{"formula": "monoclinic Mg7Si4O14(OH)2", "sg": "C2", "xc": "vdW-DF2", "bulk modulus [GPa]": 126, "measured": "Mg1.75SiH0.5O4 (alloy, hydrous wadsleyite, Imma): bulk modulus 153 GPa (single crystal, 298 K, K0' fixed at 4, X-ray diffraction)"}
{"formula": "cubic Laves phase YAl2", "xc": "optB86b-vdW", "formation energy [eV/atom]": -0.56, "measured": "formation enthalpy -160 kJ/mol (give or take 0.026, at 298 K, by high-temperature Calvet calorimetry)"}
{"formula": "trigonal Zn3In2S6", "sg": "P3m1", "case": "on the r2SCAN+rVV10 structure", "xc": "DD-RSH-CAM with spin-orbit coupling", "theoretical band gap [eV]": 1.10, "measured": "band gap 2.74 eV (powder, diffuse reflectance)"}
{"formula": "Hf3Si2", "sg": "P4/mbm", "xc": "SCAN", "volume [Å³/atom]": 17.6}
{"formula": "rhombohedral Bi", "sg": "R-3m", "xc": "revPBE", "volume [Å³/atom]": 38.4, "measured": "volume 35.39 Å³/atom (diffraction)"}
{"formula": "rhombohedral Sc3CrO6", "sg": "R-3", "xc": "r2SCAN+D3", "remark": "the highest polar mode's", "TO phonon at Γ [cm⁻¹]": 640}
{"formula": "pyrite-type OsS2", "case": "on the r2SCAN structure", "xc": "DD-r2SCANH", "remark": "without spin–orbit coupling, which may invert its bands", "theoretical band gap [eV]": 0.51, "measured": "optical gap 2.0 eV (300 K, direct)"}
{"formula": "hematite (Fe2O3)", "xc": "vdW-DF3-opt2", "formation energy [eV/atom]": -1.46, "measured": "formation enthalpy -820 kJ/mol, or -1.7 eV/atom (heated to 1000 C)"}
{"formula": "orthorhombic Th2S3", "sg": "Pnma", "xc": "r2SCANh", "lattice constant a [Å]": 10.852, "lattice constant b [Å]": 3.935, "lattice constant c [Å]": 10.986, "measured": "a = 10.99, b = 3.96, c = 10.85 Å (diffraction, on the paper's own axes)"}
{"formula": "β-Ge3N4", "sg": "P63/m", "xc": "optB88-vdW", "lattice constant a [Å]": 8.113, "lattice constant c [Å]": 3.109, "measured": "a = 8.032 Å (powder diffraction)"}
{"formula": "chalcopyrite CuGaS2", "sg": "I-42d", "xc": "HSE06", "bulk modulus [GPa]": 79, "measured": "bulk modulus 94 GPa (chalcopyrite)"}
{"formula": "Fe2P-type Pt2Ge", "sg": "P-62m", "xc": "PBEsol", "volume [Å³/atom]": 15.2}
{"formula": "orthorhombic YGa", "sg": "Cmcm", "xc": "MS2", "volume [Å³/atom]": 23.6, "measured": "volume 23.79 Å³/atom (diffraction)"}
{"formula": "orthorhombic Ni4B3", "sg": "Pnma", "xc": "BEEF-vdW", "formation energy [eV/atom]": -0.24, "measured": "formation enthalpy -179.1 kJ/mol (orthorhombic, 298 K)"}
{"formula": "triclinic CuWO4", "sg": "P-1", "xc": "revPBE+D3", "formation energy [eV/atom]": -1.43, "measured": "formation enthalpy -1105 kJ/mol (298 K)"}
{"formula": "TlAgSe2", "sg": "P-31m", "xc": "r2SCAN+D3", "formation energy [eV/atom]": 0.07}
{"formula": "inyoite (CaB3O3(OH)5·4H2O)", "xc": "PBE", "lattice constant a [Å]": 8.356, "lattice constant b [Å]": 12.271, "lattice constant c [Å]": 10.694, "cell angle β [degrees]": 113.61}
{"formula": "stibnite Sb2S3", "sg": "Pnma", "case": "on the r2SCAN+rVV10 structure", "xc": "HISS", "theoretical least direct gap [eV]": 2.18, "measured": "smallest direct gap 1.72 eV (single crystal, optical absorption)"}
{"formula": "monoclinic Ba(N3)2", "sg": "P21/m", "xc": "B3LYP", "theoretical band gap [eV]": 5.44}
{"formula": "cotunnite (PbCl2)", "sg": "Pnma", "xc": "PBE+D3", "volume [Å³/atom]": 26.2, "measured": "volume 25.91 Å³/atom (diffraction)"}
{"formula": "SnNb2O6", "sg": "C2/c", "xc": "LAK", "lattice constant a [Å]": 17.276, "lattice constant b [Å]": 4.934, "lattice constant c [Å]": 5.683, "cell angle β [degrees]": 91.63, "measured": "SnNb2O6 (C2/c): a = 17.12 Å (film, 20 nm, X-ray diffraction, on the paper's own axes)"}
{"formula": "monoclinic NbSe3", "sg": "P21/m", "xc": "vdW-DF-cx", "bulk modulus [GPa]": 48}
{"formula": "layered LiCoO2", "sg": "R-3m", "xc": "PBE", "theoretical band gap [eV]": 1.04}
{"formula": "cubic YB6", "sg": "Pm-3m", "xc": "BLYP", "isotropic shear modulus [GPa]": 78.1, "isotropic Young's modulus [GPa]": 202, "isotropic Poisson's ratio": 0.296, "elastic constant C11 [GPa]": 437, "elastic constant C12 [GPa]": 29.5, "elastic constant C13 [GPa]": 29.5, "measured": "Young's modulus 383 GPa"}